Calculated properties

Ni2Pt (#164) by DFT (PBE) → net moment 0.5 μB/atom
FeTi2As2O10 (P21/c) by r2SCAN meta-GGA → net moment 0.3 μB/atom
CoRh (#156) by rSCAN → net moment 1.2 μB/atom
CuCo2 (#139) by WC → net moment 1.0 μB/atom
ErLiSe2 (#166) by DFT (PBE) → net moment 0.7 μB/atom
VAuOSe (#25) by HSEsol → net moment 0.4 μB/atom
Ni4PdPtFe2 (#47) by DFT (PBEsol) → net moment 1.2 μB/atom
CrSiTe3, isolated sheet, in-plane ε_xx = ε_yy = +2% by HSE06 hybrid DFT → net moment 0.6 μB/atom
VTaO4 (#65), lattice fixed to that of TaNbO4 by r2SCAN meta-GGA → net moment 0.3 μB/atom
awaruite (FeNi3) by SCAN → net moment 1.3 μB/atom; vs measured: saturation moment per atom 1.183 μB (magnetic induction)
L10 NiCo by DFT-LDA → net moment 1.1 μB/atom; vs measured: NiCo (alloy, Fm-3m): saturation moment per atom 1.235 μB (magnetic induction)
CoFe2Mn2 (#8) by vdW-DF (remark: doubtful) → net moment 0.3 μB/atom
Mn2SSe (#12), uniaxially strained by +0.8% along [001] by DFT (PBEsol) → net moment 0.0 μB/atom
SrCo3Ni6As5 (P63/mmc) by DFT (PBE) → net moment 0.0 μB/atom
FeBC (#186) by optB86b-vdW → net moment 0.9 μB/atom
VNb2HfO8 (#65) by r2SCAN meta-GGA → net moment 0.2 μB/atom
CuV2Se4 (Fd-3m) by HSE03 (remark: not the ground state) → net moment 0.4 μB/atom
L11 CoPt by SCAN → net moment 1.1 μB/atom; vs measured: CoPt (tetragonal, P4/mmm): saturation moment per atom 1.18 μB (low temperature)
CuAlCr4S8 (F-43m) by SCAN → net moment 0.9 μB/atom
Pt3Fe3TaSc (#115) by AM05 → net moment 0.7 μB/atom
FeRbCs2O3 (#198) by r2SCAN meta-GGA → net moment 0.0 μB/atom
VZrN2 (#123), +2.25% [110] uniaxial strain, lateral dimensions fixed by DFT (PBEsol) → net moment 0.3 μB/atom
NiFe2Co (#123), lattice fixed to that of CoPd2Ni by LDA (VWN) → net moment 2.0 μB/atom
Hf2ZrVO8 (Cmmm), -3.6% biaxial strain in the (001) plane by vdW-DF → net moment 0.1 μB/atom
CaLaCo2O6 (Fm-3m) by PBE+U → net moment 0.4 μB/atom
CoPt2CrO4 (#2), biaxial ε_∥ = +0.8%, (010) plane by DFT (PBEsol) → net moment 0.0 μB/atom
NbRuPb2O6 (#123) by SCAN → net moment 0.0 μB/atom
VMoS4 (#164) by LAK → net moment 0.2 μB/atom
Co2GeSi (P4/mmm) by AM05 → net moment 0.2 μB/atom
CeIn2As2 (#164) by r2SCAN meta-GGA → net moment 0.3 μB/atom
Fe2CrSi (#225) by DFT (PBE) → net moment 0.5 μB/atom; vs measured: saturation moment per atom 0.5125 μB (polycrystal, 5 K, saturation magnetisation)
MnCuPd2 (Pmmm) by DFT (PBE) (remark: not the ground state) → net moment 1.1 μB/atom